Computed values

Within HISS, Ni3Sn (space group I4/mmm) (-3% biaxial strain in the (110) plane) is found to have a volume of 12.1 Å³/atom. When unstrained Ni3Sn (Fm-3m) is measured, the volume is 13.37 Å³/atom (diffraction). CaP2Si (space group I-42d) was studied in r²SCAN, where its volume equals 21.6 Å³/atom. Within PET-OMAD-S (machine-learned potential), O4SiSn (space group P2/c) is found to have a volume of 9.7 Å³/atom. Within r2SCAN-L, ThSi2-type Si2Y (under biaxial strain of +1% in the (001) plane) is found to have a volume of 19.2 Å³/atom. When unstrained Si2Y (P6/mmm) is measured, the volume is 17.71 Å³/atom (diffraction).